We ran r2SCAN on Cd6S5Te (space group P3m1) and found that its average volume per atom is 27 Å³/atom.

When HfO2 (P21/c) is measured, the volume is 11.53 Å³/atom (diffraction). When HfO2 (space group Pmn2_1) is calculated with r2SCAN+D3(BJ)-ATM, the average volume per atom is 11 Å³/atom.

When Be4IrGa (space group F-43m) is calculated with LDA, the average volume per atom is 9 Å³/atom.

We ran HSE06 on Nb2PtAl3 (space group Cmmm) and found that its average volume per atom is 16 Å³/atom.